Computed values

Formula, Symmetry, System, observed, Method, Remark, Result
La4Se3S, Pm-3m, lattice parameters set to Lu4Se3S values, -, r2SCAN, -, DOS near E_F (about ±0.2 eV) 0.414 states/eV per atom; polycrystalline shear modulus in the Voigt-Reuss-Hill approximation 48.64 GPa; Young's modulus (Voigt–Reuss–Hill average) 135.5 GPa; elastic stiffness coefficient c11 529.3 GPa; elastic stiffness coefficient c12 52.48 GPa; elastic stiffness coefficient c44 0.84 GPa
TiMoCN, P3m1, -1% strain applied along the [1-100] axis, -, PBE, -, unit-cell parameter a 2.915 angstrom; unit-cell parameter c 11.07 angstrom; density 6.882 g/cc; mean nearest-neighbour distance 2.152 angstrom; shortest Ti–neighbor distance in the first coordination shell 2.118 angstrom; longest center-to-vertex distance in the Ti coordination polyhedron 2.230 angstrom
Hg3Zn3TeS2Se3, P31m, -, -, HSE06@PBE, -, calculated E_g 0.88 eV
HfTi3Si3Ge, Pm, (010) in-plane biaxial strain of +1.6%, -, LDA, -, DOS near E_F (about ±0.2 eV) 0.328 states/eV per atom
RuAs, Pnma, -, -, LDA, -, calculated E_g 0.00 eV
tellurium-I, -, (0001) in-plane biaxial strain of +2%, "unstrained Te (hexagonal, P3121): band gap 0.33 eV", LDA, -, calculated E_g 0.00 eV
Cd4S2SeTe, P3m1, -, -, r2SCAN+rVV10, -, calculated min. direct gap 0.321 eV
HfZrN, Cmmm, -1% strain applied along the [010] axis, -, PET-OMat-S (machine-learned potential), -, V/N 15.8 A^3/atom
vanadium nitride, P4/nmm, at a pressure of 8 GPa, -, r2SCAN, -, DOS(E_F) 0.741 states/eV per atom; average Fermi velocity 4.602 10⁵ m/s
Mn2Fe3Ni7, Fmmm, (001) in-plane biaxial strain of +0.5%, -, PBEsol, -, longest center-to-vertex distance in the Mn coordination polyhedron 2.545 angstrom; perpendicular strain ε_⊥ along the (001) normal -0.311 %
LaYLu2O6, Pm, -, -, PBE, -, d_avg (Lu site to first-shell neighbours) 2.295 angstrom
karrooite (magnesium dititanate), -, (001) in-plane biaxial strain of +1.5%, unstrained MgTi2O5 (Cmcm): volume 11.37 Å³/atom (diffraction), rigid-ion Morse (force field), -, V/N 11.9 A^3/atom
Ga2AlAs3, Imm2, "+1.6% biaxial strain in the (001) plane, other dimensions held", -, PBE+D3(BJ), without LO-TO splitting, ω_max(Γ) 348 cm⁻¹
TaWO4, Cmmm, -, -, PBEsol, -, V/N 11.4 A^3/atom
NaBiO2, R-3m, (10-10) in-plane biaxial strain of +3%, -, PBE, doubtful, direction-averaged hole mass m_h (harmonic mean) 2.198 m0
KLaSn2O6, Amm2, -, -, RPBE+D3, -, calculated E_g 1.24 eV